formula, symmetry, case, method, remark, result, experiment
double perovskite strontium aluminum niobate, -, "biaxial ε∥ = +3%, (001) plane", LMBJ, doubtful, hole mass (harmonic mean over directions) 1.425 m_e, -
CoNiCl6, P-31m, +3% [0001] uniaxial strain, r2SCAN+rVV10, -, spin polarisation near the Fermi level 98.36 %; largest spin moment on one atom 1.052 μB, -
ScBiSeTe2, R-3m, -, PET-OMat-S (machine-learned potential), doubtful: it includes the strain energy of another functional's geometry, formation energy -0.79 eV per atom, -
MgHgZn2S3Se, Cm, -, HSE, -, density 4.815 g/cm³; mean distance to the nearest neighbour 2.405 Å; lattice constant a 14.82 Å; lattice constant b 4.011 Å; lattice constant c 6.967 Å; β of the conventional cell 117.9 °, -
bismuth nickel oxide, Imma, -, LDA+SOC, doubtful: it includes the strain energy of another functional's geometry, energy relative to the R-3c structure 5.30 meV/atom, -
Sr3Nb2O8, R-3m, -, SG4, -, hole mass (harmonic mean over directions) 2.189 m_e, -
Cu8Ge, I4/mmm, at 10 gigapascals, GGA-PBEsol, -, computed band gap 0.00 eV, -
LuCoGa5, P4/mmm, +1.6% [110] uniaxial strain, HSE, -, computed band gap 0.00 eV, "unstrained LuCoGa5 (P4/mmm): band gap 0 eV (a metal, no gap)"